compound, space group, case, experiment, theory, remark, result
Sr2Rh2GeSi, "P4mm, no. 99", -2% biaxial strain in the (001) plane, -, LDA, doubtful: it relaxed to a cell whose proportions differ from the given one's by over 8%, V/N 22 Å³/atom
AgCu2O4, Imma, -, -, PBEsol, -, mean density of states in a window of roughly ±0.4 eV centred on E_F 0.465 states/eV per atom
C7H12Cl6N6O6, "C2, no. 5", -, -, rVV10, -, lowest zone-center optical phonon frequency (negative if imaginary) 46.00 1/cm
Pd-Cu-Sn compound PdCuSn, "P4/nmm, no. 129", -, -, MACE-MPA-0 (machine-learned potential), without LO-TO splitting, highest optical phonon frequency at Γ 172 1/cm
Ni-Al compound NiAl7, "I4/mmm, no. 139", -, -, HSE06, -, ΔE_f -0.1 eV per atom
Hf-Pd-Ag-Al compound HfPdAgAl, "F-43m, no. 216", -, -, HISS, without LO-TO splitting, highest optical phonon frequency at Γ 228 1/cm
LaRhNiSnSb, "P4/nmm, no. 129", -3% biaxial strain in the (100) plane, -, PET-OMat-S (machine-learned potential), -, V/N 20 Å³/atom
Cr-Cu-Pd compound CrCu2Pd, "Fm-3m, no. 225", -, -, PBEsol, not the ground state, ΔE_f 0.2 eV per atom
silver cadmium fluoride (AgCdF3), "Pm-3m, no. 221", -, -, LDA, -, single-crystal elastic constant C11 187.4 GPa; single-crystal elastic constant C12 56.97 GPa; single-crystal elastic constant C44 0.12 GPa
BaRa2Al3Si3H3, R3, -, -, r2SCAN, -, ΔE_f -0.5 eV per atom
CoPtPd2Si5, P3m1, +3% uniaxial strain along [0001], -, r²SCAN+SOC, -, V/N 15 Å³/atom
gold indium phosphide (AuIn4P2), "C2/m, no. 12", -, -, SevenNet-0 (machine-learned potential), -, bulk modulus B 50 GPa
Co-Pt-Cu compound CoPt2Cu2, "P-3m1, no. 164", -1.2% uniaxial strain along [0001], -, r2SCAN, -, total magnetic moment per atom 0.5 μB per atom
AlB2-type tantalum diboride, -, on the lattice of MoB2, "TaB2 (AlB2-type hexagonal, P6/mmm): bulk modulus = 336.3 GPa (powder, equation of state from high-pressure X-ray diffraction)", PET-OMat-S (machine-learned potential), -, bulk modulus B 308 GPa
Bi2SO5, "P1, no. 1", at 7.5 GPa, -, vdW-DF-cx, -, V/N 13 Å³/atom
Sb2S2Se, "I4_1md, no. 109", -, "Sb2S2Se (alloy, Pnma): band gap = 1.42 eV (film, optical transmission)", HSE06, -, calculated bandgap 2.3 eV
Sr2CuGe, R3m, -, -, PBEsol, "doubtful: differences from other cells or methods may come from unequal k-meshes, smearings or other settings", Hill shear modulus 10.93 GPa; aggregate Young's modulus Y (VRH) 28.20 GPa; single-crystal elastic constant C11 56.18 GPa; single-crystal elastic constant C12 9.28 GPa; single-crystal elastic constant C13 9.56 GPa; single-crystal elastic constant C33 36.27 GPa
C18H15NO2, "P2_1, no. 4", -, "volume = 9.53 Å³/atom (193 K, diffraction)", r²SCAN+D3(BJ), doubtful: the cell isn't fully relaxed, V/N 9 Å³/atom
C3H12AlN, "R3m, no. 160", on the lattice of C3H12GaN, -, CAM-B3LYP, -, calculated bandgap 9.9 eV
Mg2Zr2Sc, I4/mmm, -, -, PBEsol, -, ΔE_f 0.0 eV per atom
Ti-Co-Cu-Zn compound TiCoCuZn, "F-43m, no. 216", -, -, PBEsol, -, V/N 12 Å³/atom
SrRhAg2F8, I-4m2, -, -, r2SCAN, -, total magnetic moment per atom 0.1 μB per atom
scandium indium gallium nitride (Sc9In2GaN3), "P-3m1, no. 164", -, -, r²SCAN-L, -, mean density of states in a window of roughly ±0.4 eV centred on E_F 0.474 states/eV per atom
BaAg2HfTeS2Se, "P1, no. 1", -, -, PBEsol, -, effective mass of electrons 0.94 m_0
Zr2PdAg3Al2, P3m1, -, -, HSE06, -, calculated bandgap 0.0 eV
Pt2Sn3, R-3c, -, -, r2SCAN, -, density 10.78 g/cc; mean nearest-neighbour (NN) spacing 2.651 angstrom; cell parameter a 6.844 angstrom; unit-cell parameter c 17.00 angstrom; minimum distance from Pt to any other atom 2.651 angstrom
TiWO5, Amm2, -3% biaxial strain in the (010) plane, -, PBEsol, -, mean density of states in a window of roughly ±0.2 eV centred on E_F 0.093 states/eV per atom; strain energy per atom 37.19 meV atom⁻¹; mean in-plane stress (negative in compression) -15.64 GPa
titanium iridium rhodium arsenide (Ti4IrRh3As4), "P-43m, no. 215", -, -, LDA, -, direction-averaged hole mass m_h (harmonic mean) 0.568 m_0
magnesium molybdenum selenide (Mg2MoSe5), "Cmcm, no. 63", at 15 GPa, -, BEEF-vdW, doubtful, 589 nm refractive index 2.576
double perovskite La2ZnPtO6, -, -, -, TM, -, calculated minimum direct band gap 1.863 eV
face-centered cubic elemental silver, -, -1.5% biaxial strain in the (111) plane, unstrained Ag (Fm-3m): volume = 17.06 Å³/atom (diffraction), MACE-MPA-0 (machine-learned potential), -, V/N 18 Å³/atom
WTlCl6, F-43m, -, -, PBEsol, -, calculated bandgap 0.0 eV